Crystal	Space group	Case	Theory	Remark	Calculated E_gap [eV]	observed
IrPtNiAl₃	P4mm	-	DFT (PBEsol)	-	0.0	-
3C-SiC	F-43m	-	DFT (PBEsol)	-	1.2	band gap 2.3 eV (β (cubic, 3C))
wurtzite BP	-	-	HSE06 hybrid DFT	-	1.7	BP (phase not stated): band gap 2.1 eV (approximate value)
NiAg₂Al	F4̄3m	on the lattice of NiCu2Al	r2SCAN meta-GGA	-	0.0	-
O3-NaRhO2	R-3m	-	DFT (PBEsol)	doubtful	1.2	band gap 1.8 eV (298 K, UV-vis diffuse reflectance)
zinc-blende CdS	-	+2.25% biaxial strain in the (110) plane	r2SCAN meta-GGA	-	1.4	unstrained CdS (sphalerite, F-43m): band gap 2.42 eV (298 K)
LiPO3	R-3c	-	HSE06@PBE	-	5.7	-
AlN	-	-1% biaxial strain in the (0001) plane	PBEsol+D3(BJ)	-	4.4	unstrained AlN (P63mc): band gap 6.3 eV (direct)
TiSiC₂	P4̄m2	-1% biaxial strain in the (110) plane	DFT-LDA	-	0.2	-
AlB2-type MgB₂	P6/mmm	-0.8% uniaxial strain along [0001]	DFT (PBE)	-	0.0	unstrained MgB2 (P6/mmm): band gap 0 eV (a metal, no gap)
cubic BN	-	-	mBJ	-	5.8	band gap 6.1 eV (zinc blende, indirect)
MgO	-	-	PBE0@PBE	-	7.2	band gap 7.8 eV (direct)